compound; space group; theory; volume per atom [A^3/atom]; experimental value
La2Os2Be2I; I4/mmm; r2SCAN+rVV10; 23; -
ScNiC2; P4/nmm; r²SCAN; 10; -
RbMnCl2F; R3m; r2SCAN+rVV10; 24; -
K3Cu3Sb2; R-3m; r²SCAN; 28; -
SrMo2As2; I4/mmm; r²SCAN; 21; -
ThNi4Pt; Cmmm; r²SCAN; 15; -
Ca2Y2S5; Cmcm; r2SCAN+rVV10; 24; -
BNO4; P3121; HSE; 7; -
CoVCl4; Cmcm; r2SCAN+rVV10; 21; -
sodium zinc antimonide (NaZnSb); P4/nmm; HSEsol; 24; volume = 24.61 Å³/atom (diffraction)
Rb2TiN2; Ibam; r2SCAN+rVV10; 20; -
RbAu5; P6/mmm; r²SCAN; 22; volume = 21.30 Å³/atom (diffraction)
Ca2HgSb2; Cmc21; HSE; 30; -
BiScSe3; Pnma; r2SCAN+rVV10; 26; -
SrPdCd2; Cmcm; r²SCAN; 24; -
Tl2HfCl2F4; I4/mmm; r2SCAN+rVV10; 21; -
CsBaCl3; I4/mcm; r2SCAN0; 40; -
TlIF6; R-3m; r²SCAN; 18; -
LiTl9Mn3F24; R3m; r2SCAN+U; 17; -
Li2CoSn; F-43m; GGA-PBE; 15; -
germanium(II) iodide (GeI2); R-3m; r2SCAN+D4; 36; GeI2 (P-6m2): volume = 32.94 Å³/atom (diffraction)
Be2B2O5; Ima2; r²SCAN; 8; -
Y4Ni4Si7; Cmcm; r²SCAN; 16; -
Fe3Cr7O16; P1; r2SCAN+U; 10; -